Calculated properties

La<sub>2</sub>ThIr<sub>3</sub>C<sub>3</sub> (Pmmm) by DFT (r2SCAN) → mass density 10.91 g/cc, E<sub>compound</sub> − E<sub>competing</sub> phases 67 meV per atom, E<sub>coh</sub> per atom 7.00 eV per atom, DOS at the Fermi level 0.38 per eV per atom
Li2CdGeO4 (Pmn21) by DFT (r2SCAN) → atomic volume 12 Å³ per atom; vs observed: volume = 11.65 Å³/atom (diffraction)
CaGa<sub>2</sub>O<sub>4</sub> (Fd-3m) by hybrid DFT (HSE06) → calculated bandgap 4.6 eV
CsCu<sub>12</sub>Se<sub>12</sub> (Fmmm) by r2SCAN+rVV10, from the optical spectrum → Drude plasma frequency 3.14 eV
Na<sub>2</sub>(BF<sub>4</sub>)(BH<sub>4</sub>) (P-42m) by DFT (r2SCAN) → formation enthalpy -1.8 eV per atom
Ta<sub>2</sub>WAlC<sub>2</sub> (P6<sub>3</sub>/mmc) by DFT (r2SCAN) → formation enthalpy -0.3 eV per atom
MgCl<sub>2</sub> (Pnma) by DFT (r2SCAN) → mass density 2.37 g/cc, E<sub>compound</sub> − E<sub>competing</sub> phases 11 meV per atom, E<sub>coh</sub> per atom 3.59 eV per atom; vs observed: MgCl2 (R-3m): density = 2.325 g/cm³ (298 K), cohesive energy = 1032.4 kJ/mol, or 3.5666 eV per atom (enthalpy of atomisation at 298 K)
Cs<sub>2</sub>O<sub>2</sub> (Immm) by G0W0@r2SCAN (with r2SCAN's spin-orbit coupling added) → calculated G0W0+SOC direct band gap 3.98 eV, calculated ΔE<sub>g</sub> (direct minus fundamental, SOC-corrected G0W0) 0.05 eV